DFT results

vdW-DF3-opt1 gives Ag₃ZrSe₄ (No. 42) a density of states N(E) averaged over approximately EF ± 0.4 eV of 0.632 states/eV per atom. r2SCAN meta-GGA gives In₆NSb₂PAs₂ (No. 8) a density of states N(E) averaged over approximately EF ± 0.4 eV of 0.117 states/eV per atom. SevenNet-l3i5 (machine-learned potential) gives Li₃SbS₄ (No. 139) a cell volume per atom of 18 Å3/atom. r2SCAN meta-GGA predicts that Pb₂CoTeO₆ (No. 148) (uniaxial strain ∥ [0001]: +2.4%) has a cell volume per atom of 13 Å3/atom. In the lab, unstrained Pb2CoTeO6 (Fm-3m) shows a volume of 12.82 Å³/atom (diffraction).